First-principles data

HSE06@PBE predicts that a two-dimensional (2D) nanosheet of ordered W0.5Mo0.5Se2 (space group No. 59) (1 layer) has a calculated band gap of 2.04 eV. Experiment gives W0.5Mo0.5Se2 (monolayer, P63/mmc) an optical gap of 1.63 eV (monolayer, 12 K, photoluminescence).
PBE+D3(BJ) predicts that a Hf-on-Zr substitution (site 2 of 2) in ZrSnSSe3 (space group No. 8) (1 in 6) has a calculated widest gap near the Fermi level of 0.384 eV and a calculated gap between filled and empty levels of 0.384 eV.
DFT-PBEsol gives CoNi3Ge2Si2 (space group Pm) a lattice constant a of 5.238 Å, a lattice constant b of 3.299 Å, a lattice constant c of 5.717 Å and a β of the conventional cell of 90.03 °.
DFT (LDA) gives a sheet of Hf6S10TeSe a calculated band gap of 0.56 eV.
DFT-PBE gives the PtBi2 (100) surface (space group No. 139) (8.5 Å film) (remark: doubtful: it includes the strain energy of another functional's geometry) a surface energy of 0.52 J/m².
revPBE predicts that the alpha-cristobalite GeO2 (001) surface (space group No. 92) (5.5 Å film) has an ionization energy of 7.74 eV.
PBE0@PBE gives the GaAlO3 (0001) surface (space group No. 148) (13.4 Å film) a calculated smallest direct gap of 6.057 eV. In experiments on GaAlO3 (alloy, R-3c), the band gap is 6.45 eV (film, XPS energy-loss onset).
PW91 predicts that the hexagonal TaSi2 (0001) surface (6.6 Å film) has a density of states within about 0.2 eV of the Fermi level of 0.815 states/eV per atom.
DFT-PBE gives a (10-10)-oriented slab of AlN (about 8 Å thick, with B for the outermost Al) an ionization energy of 6.45 eV.
DFT (LDA) predicts that W6C5 (space group No. 12) has a density of states within about 0.4 eV of the Fermi level of 0.339 states/eV per atom.
optB88-vdW predicts that a two-dimensional (2D) nanosheet of HfTaTe4 (space group No. 10) (1 layer) (remark: doubtful: it includes the strain energy of another functional's geometry) has a formation energy of -0.42 eV per atom.
DFT-PBE predicts that Ga5As4Sb (space group R3m) has an elastic constant C44 of 32.92 GPa.
DFT-PBEsol predicts that the ordered InGa0.5Al0.5O3 (11-20) surface (space group No. 148) (10.5 Å film) has an electron affinity of 5.19 eV.
DFT-PBE predicts that LiZnSb (space group Pmmn) (under +0.5% of biaxial strain in the (100) plane) has a lattice constant a of 4.314 Å, a lattice constant b of 4.329 Å and a lattice constant c of 6.815 Å.
DFT-PBE predicts that MgZn2CdO4 (space group Pm) has a hole mass (harmonic mean over directions) of 0.587 m_e.
DFT (r2SCAN) gives Ge5Si (space group No. 156) a calculated widest gap near the Fermi level of 0.642 eV and a calculated gap between filled and empty levels of 0.642 eV.
PET-OMat-S+D3(BJ) (machine-learned potential) gives a two-dimensional (2D) nanosheet of W2MoS5Se (space group No. 8) (2 layers) a cleavage energy of 0.54 J/m².
DFT-PBEsol predicts that the (111) facet of diamond (C) (10.3 Å film, hydrogen-capped) has an ionization energy of 3.61 eV.
DFT (LDA) gives a neutral vacant S site in ordered MoS0.5Te1.5 (space group No. 156) (24-atom cell) (remark: doubtful) a net spin moment of the cell of 0.124 μB and a largest spin moment on one atom of 0.041 μB.
AM05 predicts that ordered Sn0.5Ge0.5Se0.5Te0.5 (space group No. 160) (remark: doubtful: the gap is so narrow that the bands may be inverted) has an electron effective mass of 0.13 electron masses.
DFT (r2SCAN) predicts that a neutral interstitial Cu atom in NaYS2 (space group No. 166) (28-atom cell) has a largest shift of a host atom of 0.336 Å.
DFT (LDA) predicts that a two-dimensional (2D) nanosheet of ZrSn2S6 (space group No. 12) (1 layer) has an ionization energy of 6.73 eV.
DFT-PBEsol gives a Pb-on-Mg substitution in Mg3Sc (space group No. 221) (1 in 24) a density of states within about 0.4 eV of the Fermi level of 0.820 states/eV per atom.
r2SCAN+rVV10 predicts that a Ge-on-Si substitution (next to 4 Si and 4 Zr) in C49 ZrSi2 (25% Ge) has a density of states within about 0.4 eV of the Fermi level of 0.238 states/eV per atom.